DFT results

formula	symmetry	system	method	remark	result	experiment
RhCuAl4(100) slab	I422	t_film = 6.0 Å	PBEsol	-	average nearest-neighbour interatomic distance 2.462 Å; z_max − z_min of the slab's atomic positions 4.710 Å; minimum nearest-neighbour distance 2.438 Å	-
LuBiAl2O6	R3	Sn dopant on a Bi site (SnBi), on 1 of 4 sublattice sites	HSE06@PBE	-	computed energy of the lowest unoccupied state relative to the highest occupied state 1.101 eV; total magnetization of the cell 1 μ_B; largest on-site spin moment 0.270 μ_B	-
Cu3Se2	P-421m	(100) surface, 12.8 Å film	optB88-vdW	doubtful: it includes the strain energy of another functional's geometry	specific surface energy 1.10 J m⁻²	-
NaCl-type thallium iodide	-	Se dopant on an I site (SeI), on 1 of 16 sublattice sites	PBE	-	unit cell dimension a 7.039 Å; average bond length at the dopant site (6 nearest neighbors) 3.184 Å; ΔV_atom/V_atom -3.193 %	-
HZO	I41/a	neutral O-site vacancy (VO), 24-atom supercell, referenced to the pure elements	PBEsol	-	energy of formation 6.11 eV	-
HfZrSe4	C2/m	sheet, 2 layers	PBE0@PBE	doubtful: the step to a band edge, which was taken from another method's bands, may not hold here	computed minimum direct energy gap 1.783 eV	-
Zn4S2SeTe	Pm	-	mBJ	-	direction-averaged hole mass mh (harmonic mean) 0.428 m₀	-
Ga3PAs2(010) slab	Imm2	t_film = 12.0 Å	r2SCAN	doubtful: it includes the strain energy of another functional's geometry	specific surface energy 0.72 J m⁻²	-
GeZrO4(100) slab	Cmmm	t_film = 9.8 Å	rigid-ion Morse (force field)	-	specific surface energy 2.33 J m⁻²	-
LiI	Fm-3m	(110) surface, 8.5 Å film	HSE06@PBE	-	conduction band minimum below the vacuum level 1.96 eV	LiI (Fm-3m): electron affinity = 1.4 eV
SbAs	R3m	(11-20) surface, 10.1 Å film	LDA	-	specific surface energy 0.59 J m⁻²	-
GeSi5C5Sn	P3m1	B dopant on a C site (BC) (site 2 of 5), 5% B-doped	PBEsol	-	N(E) within ~0.4 eV of EF 0.125 states/eV per atom	-
spinel zinc gallate	-	-	PBE0@PBE	-	computed band gap Eg 4.71 eV	-
InGaSe2	R3m	two-dimensional crystal, 4-layer-thick film	HSE03	-	computed minimum direct energy gap 1.210 eV	-
CeLaAl2Si2	Imm2	-	PET-OMat-S (machine-learned potential)	-	mean atomic volume 22.2 Å^3/atom	-
alpha-Cs3Sb2Cl9	P321	Te substituting for Cl (5-fold site), 1 in 18	PBEsol	-	computed largest eigenvalue gap in the neighborhood of the Fermi level 1.599 eV; computed energy of the lowest unoccupied state relative to the highest occupied state 0.000 eV	undoped Cs3Sb2Cl9 (P321): optical gap = 2.86 eV (single crystal, 295 K, UV-vis absorption edge)